DFT results

At the SevenNet-0 (machine-learned potential) level, TmCuGe in P63mc, No. 186 ([11-20] axis strained uniaxially by +1.2%) shows a volume per atom of 18 A^3/atom.
According to HSE06 hybrid DFT, UPt2Si2 in P4/nmm, No. 129 has a net magnetization of 0.4 μB/atom.
At the HISS level, CoPt7 in Fm-3m, No. 225 (remark: doubtful) shows a mean density of states in a window of roughly ±0.2 eV centred on EF of 0.424 states/eV per atom, a modulus of rigidity (Hill average) of 107.7 GPa, a Young's modulus E in the Hill approximation of 284.2 GPa, a second-order elastic constant C11 of 375.4 GPa, a second-order elastic constant C12 of 207.2 GPa and a second-order elastic constant C44 of 127.0 GPa.
According to HSE06 hybrid DFT, SrHOCl in C2/m has a calculated energy band gap of 6.4 eV.
According to HSE06 hybrid DFT, RbFeCl3 in Pm-3m, No. 221 ([001] axis strained uniaxially by +0.75%) has a net magnetization of 0.0 μB/atom.
According to SevenNet-0 (machine-learned potential), Lu3O8 in P-62m, No. 189 (with the lattice vectors of U3O8) (remark: without LO-TO splitting) has a maximum zone-center phonon frequency (no LO-TO splitting) of 480 cm^-1.
At the WC level, MnFeSn2 in P4/mmm, No. 123 (remark: not the ground state) shows a mean density of states in a window of roughly ±0.2 eV centred on EF of 1.125 states/eV per atom, an average Fermi velocity of 2.623 10⁵ m/s, a spin polarisation near the Fermi level of -39.17 % and a maximum spin magnetic moment on a single atom of 2.375 μB.
According to DFT (PBEsol), KAuC2N2 in R-3m, No. 166 (remark: without LO-TO splitting) has a maximum zone-center phonon frequency (no LO-TO splitting) of 2198 cm^-1. In the lab, KAuC2N2 (R-3) shows a highest zone-centre phonon of 2176 cm⁻¹ (single crystal, 295 K, Raman).
According to N12-SX, C8H6N2O2Se4 in P-1, No. 2 (biaxial ε∥ = +0.8%, (100) plane) has a calculated direct gap Eg,dir of 1.372 eV.
At the HSE06 hybrid DFT level, EuLiTeF in P4/nmm shows a volume per atom of 22 A^3/atom.
According to DFT (PBEsol), ZnTlN3O6 in R3, No. 146 (with the lattice vectors of CdTlN3O6) has a calculated energy band gap of 2.1 eV.
At the LC-ωPBE level, Na2ScBiSe2S2 in P2/m, No. 10 shows a calculated energy band gap of 6.7 eV.
At the r2SCAN meta-GGA level, Ag3LaGa2O6 in C2/m, No. 12 ([100] axis strained uniaxially by +1%) shows a strain energy Es of 0.642 meV/atom and a longitudinal stress in uniaxial tension (+) or compression (−) of 1.471 GPa.
According to PET-MAD-S 1.6 (machine-learned potential), Ba2Au3Pb4As in P-4m2 has an E_form of -0.5 eV per atom.
At the HSE06 hybrid DFT level, Co2ZrSi2 in I4/mmm, No. 139 (+3% (100) biaxial strain, out-of-plane dimension fixed) shows a calculated energy band gap of 0.0 eV.
According to DFT (PBEsol), CoF2 in Pa-3, No. 205 (moments aligned in the same direction) has a unit-cell edge length a of 4.967 Å, a density of 5.253 g/cc and an average distance from each atom to its closest neighbor of 2.030 Å. As measured, CoF2 (P42/mnm) has a density of 4.43 g/cm³.
At the DFT (PBEsol) level, Sr3Bi2O8 in R-3m, No. 166 (with the lattice vectors of Sr3V2O8) shows a calculated energy band gap of 1.2 eV.
At the PBEsol+U level, KMnCl3 in Pm-3m, No. 221 (at 4 gigapascals) shows a calculated energy band gap of 4.2 eV.
At the MACE-MPA-0 (machine-learned potential) level, IrNi12Ga3 in P4/mmm, No. 123 (remark: without LO-TO splitting) shows a maximum zone-center phonon frequency (no LO-TO splitting) of 249 cm^-1.
According to MS0, Pb4SbAsBr2 in I-4m2 (+1.5% biaxial strain in the (001) plane) has a calculated energy band gap of 0.0 eV.
At the DFT-LDA level, K5AgO2Se in P4/mmm, No. 123 ([001] axis strained uniaxially by -1%) (remark: doubtful) shows a hole effective mass mh* harmonically averaged over directions of 2.018 m_0.
According to DFT (PBEsol), RhNiPt2Al4 in Imm2, No. 44 (with the lattice vectors of RhNiCu2Al4) has a mean density of states in a window of roughly ±0.4 eV centred on EF of 0.406 states/eV per atom.
At the r2SCAN meta-GGA level, Fe2Mn in Immm, No. 71 (remark: not the ground state; doubtful) shows a volume per atom of 13 A^3/atom.
At the r²SCAN+D3(BJ) level, CBrN in Pmmn, No. 59 (biaxial ε∥ = -1.6%, (010) plane) shows a volume per atom of 21 A^3/atom.